Benchmark for ZrTe6Cl6 (Pbcm)

Volume
- calculated, r²SCAN+rVV10: 30.37 Å³/atom
- experiment: 30.28 Å³/atom (diffraction)